Calculated properties

PBE gives NbMnP [Pnma] a density of states within about 0.4 eV of the Fermi energy of 0.812 states/eV per atom, a spin polarization P close to the Fermi level of -40.47 % and a maximum site-projected spin moment of 1.154 μB. As measured, it has an ordered moment of 1.2 μB (for Mn).

PBE gives the (111) surface of vacancy-ordered double perovskite Cs2ZrI6 (6.7 Å film) an ionization potential of 5.56 eV.